Computed values

- c-BN, (111)-plane biaxial strain: +0.5%: HSE06 calculated minimum direct band gap 10.52 eV; vs observed: BN (hexagonal layered, P63/mmc): smallest direct gap = 6.36 eV (film, 300 K, photocurrent excitation spectroscopy)
- YAgSeS [P3m1], m/n superlattice, m = 1, n = 1: r²SCAN (remark: doubtful) electron effective mass 0.85 mₑ
- Mo3C2P [R32]: r²SCAN bulk modulus B 295 GPa
- ordered Cd0.2Zn0.8S0.4Te0.6 [Cm]: r²SCAN electron effective mass 0.14 mₑ
- Mg6SSe2Te3 [Pm], +1.2% biaxial strain in the (100) plane: PBEsol (remark: without LO-TO splitting) highest phonon wavenumber at q = 0 (without LO–TO splitting) 322 1/cm
- ordered Cd0.25Hg0.25Zn0.5Se [P-42m]: Stillinger-Weber (force field) lowest optical-branch frequency at the BZ center (negative for an imaginary mode) 81.64 1/cm
- WVSe2Te2 [P3m1]: rVV10 bulk modulus B 42 GPa
- GaAlNP [R3m]: BLYP+D3(BJ) E_form -0.61 eV per atom
- RuRh4Al5 [P4/mmm]: SevenNet-0 (machine-learned potential) (remark: without LO-TO splitting) highest phonon wavenumber at q = 0 (without LO–TO splitting) 366 1/cm
- RbCrS2 [R3m]: LDA volume per atom 20.0 Å³ per atom
- InAl4N5 [R-3m]: r²SCAN electron effective mass 0.54 mₑ
- BeZn3S4 [P-43m], under uniaxial strain of +1.6% in the [001] direction: r2SCAN+D3(BJ) volume per atom 18.0 Å³ per atom
- Hg2Cl3I [Pmm2]: r2SCAN+D3(BJ) lattice constant a 4.414 angstrom, lattice constant b 4.452 angstrom, c 9.118 angstrom, density 5.879 g/cm3, average nearest-neighbor distance ⟨dNN⟩ 2.591 angstrom, mean separation ⟨d⟩ between chlorine and its 2 closest neighbors 2.552 angstrom
- CsGaS2 [R-3m]: TASK calculated energy gap 2.57 eV
- CaCdZnS3 [Cm]: LDA electron effective mass 0.22 mₑ
- ZrTe2 [R-3m], (0001)-plane biaxial strain: +0.5%: r2SCAN+D3(BJ) density of states N(E) averaged over approximately EF ± 0.2 eV 0.199 states/eV per atom, Fermi velocity averaged over the Fermi surface 4.114 10⁵ m/s, E_strained − E_unstrained 0.395 meV/atom, mean biaxial stress (tension positive) 0.439 GPa